Mn₃WNb₁₂ (Fm3̄) by r2SCAN meta-GGA -> mass per unit volume 8.72 g/cm³, formation energy with respect to competing phases 20 meV/atom, cohesive energy of the solid 5.93 eV atom⁻¹, density of states at the Fermi energy 0.74 per eV per atom
Nd₂O₃ (I4/mmm) by r2SCAN meta-GGA -> heat of formation -3.11 eV atom⁻¹; vs experiment: Nd2O3 (P-3m1): formation enthalpy = -1808 kJ/mol (powder, 298 K, solution calorimetry)
RhIn₃Fe₃MnO₁₂ (P6₃/mmc) by r2SCAN+U (remark: the magnetic order is undecided) -> maximum magnetic moment on an individual atom 3.82 μB, saturation magnetization 0.00 T
AlMn₃ (P6₃/mmc) by r2SCAN meta-GGA -> bulk modulus 86 GPa
Li6Cu5AuAs2OCl2 (P4/mmm) by HSE06 hybrid DFT -> computed energy band gap 0.00 eV
Fe₂CrP₃ (Pnma) by r2SCAN meta-GGA -> heat of formation -0.44 eV atom⁻¹
AlGaIn₂FeO₆N (P6₃mc) by r2SCAN+U -> average volume per atom 11.3 Å^3/atom
VSiF₇ (C2/c) by r2SCAN+U+rVV10 (remark: the magnetic order is undecided) -> maximum magnetic moment on an individual atom 1.54 μB, saturation magnetization 0.21 T, min(E_non-FM) − EFM 0.0 meV per magnetic atom
Mg₃SbO (Pm3̄m) by r2SCAN+rVV10 -> computed energy band gap 0.00 eV
CoGeNS₂ (Pmm2) by r2SCAN+rVV10 -> maximum magnetic moment on an individual atom 1.89 μB, saturation magnetization 0.01 T, spin polarization ratio at the Fermi energy (absolute value) 21 %, min(E_non-FM) − EFM -58 meV per magnetic atom
PtO2(NO2)(NO3) (P42) by r2SCAN+rVV10 -> mass per unit volume 4.24 g/cm³, formation energy with respect to competing phases 67 meV/atom, cohesive energy of the solid 3.85 eV atom⁻¹
MgCa₂P₂ (Cmc2₁) by AFQMC on cohesion (against r2SCAN) -> cohesive energy correction ΔE_coh from AFQMC -0.12 eV atom⁻¹
Ag₃ZrSi (C2/m) by r2SCAN meta-GGA -> mass per unit volume 8.42 g/cm³, formation energy with respect to competing phases 38 meV/atom, cohesive energy of the solid 4.15 eV atom⁻¹, density of states at the Fermi energy 0.28 per eV per atom
SnGaO₂(011̄5) (R3̄m) by r2SCAN meta-GGA -> surface energy per unit area 0.52 J/m²
GaCrVN (Pnma) by r2SCAN meta-GGA -> average volume per atom 11.7 Å^3/atom
Ni₂P₂O₇ (C2/c) by r2SCAN+U -> mass per unit volume 4.00 g/cm³, formation energy with respect to competing phases 11 meV/atom; vs experiment: Ni2P2O7 (β, C2/m): density = 4.1698 g/cm³ (single crystal, 853 K, X-ray density, high-temperature Weissenberg X-ray)
ZnP₄ (P2₁/c) by r2SCAN meta-GGA -> mass fraction released as Zn in the first step 34.5 %
CoPd5Ge3 (Amm2) by r2SCAN meta-GGA -> total magnetic moment per atom 0.00 μ_B/atom
ZnHg₂O₃ (Pc) by r2SCAN+rVV10 -> heat of formation -0.83 eV atom⁻¹
SnFeLaO₅ (P2₁) by r2SCAN+U+rVV10 -> mass per unit volume 6.24 g/cm³, formation energy with respect to competing phases 46 meV/atom
CaCuSb (P63/mmc) by r2SCAN meta-GGA -> average volume per atom 23.4 Å^3/atom; vs experiment: volume = 23.29 Å³/atom (diffraction)
SnNi₃Te₄ (P6₃/mmc) by r2SCAN+rVV10 -> mass per unit volume 7.81 g/cm³, formation energy with respect to competing phases -6 meV/atom, cohesive energy of the solid 3.80 eV atom⁻¹, density of states at the Fermi energy 0.44 per eV per atom
IrAu₂Pt₂O₅ (P4/mbm) by r2SCAN meta-GGA -> mass per unit volume 12.77 g/cm³, formation energy with respect to competing phases 405 meV/atom, cohesive energy of the solid 4.13 eV atom⁻¹, density of states at the Fermi energy 0.49 per eV per atom
Sc2OsCd (Pm-3m) by r2SCAN+rVV10 -> heat of formation -0.44 eV atom⁻¹
TiBa₂SiP₄ (P4̄m2) by r2SCAN meta-GGA -> total magnetic moment per atom 0.00 μ_B/atom
Ru₂TiO₆ (P2₁/c) by r2SCAN meta-GGA -> maximum magnetic moment on an individual atom 0.91 μB, saturation magnetization 0.00 T, spin polarization ratio at the Fermi energy (absolute value) 0.00 %
GaMoSc₂ (Fm3̄m) by r2SCAN meta-GGA -> heat of formation -0.18 eV atom⁻¹
Ca₃AsP (R3c) by r2SCAN meta-GGA -> modulus of rigidity 20 GPa, Young's modulus 51 GPa
Au2SbSe3 (Cm) by r2SCAN+rVV10 -> computed energy band gap 0.00 eV
PbLi₄O₄ (Cmcm) by G₀W₀@HSE06 -> minimum direct G0W0 band gap (HSE06 starting point) 4.28 eV, Eg^dir − Eg (HSE06+G0W0) 0.00 eV
InMgO₂ (P4/nmm) by r2SCAN meta-GGA -> heat of formation -2.22 eV atom⁻¹
HB₃O₅ (P2₁) by r2SCAN meta-GGA -> bulk modulus 159 GPa